DFT results

1. trigonal PbTi₂SiO₈ (#156), under 4 GPa: LDA CBM effective mass 0.76 m₀
2. NbWS₄, two-dimensional structure, in-plane ε_xx = ε_yy = +2.4%: LDA (VWN) mean density of states in a window of roughly ±0.2 eV centred on E_F 0.421 states/eV per atom
3. monoclinic Sc₄InAlN₆ (#8), shear strain of +1.8% between the [100] and [010] directions: PBEsol ⟨d_NN⟩ 2.163 Å, shortest In–neighbor distance in the first coordination shell 2.234 Å, maximum distance from In to its first-shell neighbors 2.320 Å
4. HfNI, two-dimensional structure: PBE (remark: without LO-TO splitting) highest-frequency Γ mode without LO–TO splitting 648 cm^-1
5. tetragonal AgInS₂: LDA (remark: without LO-TO splitting) highest-frequency Γ mode without LO–TO splitting 322 cm^-1
6. tetragonal SrAgMnAs₂ (#119): PBEsol computed bandgap energy 0.00 eV
7. RbAgO (I4/mmm): r2SCAN CBM effective mass 0.57 m₀
8. rhombohedral BiPSTe₂ (#160): MACE-MPA-0+D3(BJ) (machine-learned potential) softest optical mode frequency at q = 0 (negative if unstable) -51.72 cm^-1
9. trigonal MoReS₃Se (#156), +3% axial strain in the [1-100] direction: rev-vdW-DF2 mean density of states in a window of roughly ±0.2 eV centred on E_F 0.500 states/eV per atom
10. hexagonal Li3Sb (P63/mmc): optB88-vdW volume per atom 19.9 Å3/atom [experimental value: volume 19.88 Å³/atom (diffraction)]
11. tetragonal TaVSe₅ (#107), under 3 GPa: PBE mean density of states in a window of roughly ±0.2 eV centred on E_F 0.648 states/eV per atom, largest on-site spin moment 0.000 Bohr magnetons
12. trigonal NbSn₂S₆ (#164), under 3 GPa: r2SCAN+rVV10 mean density of states in a window of roughly ±0.2 eV centred on E_F 0.246 states/eV per atom
13. trigonal In₃NPAs (#156): PBE+D3(BJ) volume per atom 23.3 Å3/atom
14. monoclinic LiAgP₂S₆ (#5), -1.5% biaxial strain in (010), no Poisson relaxation: PBE CBM effective mass 1.34 m₀
15. orthorhombic Sr₂BiNbO₆ (#38): LDA formation energy per atom -2.68 eV per atom
16. monoclinic Pb₄Mg₄S₇Se (#8): HSE06@PBE computed bandgap energy 1.87 eV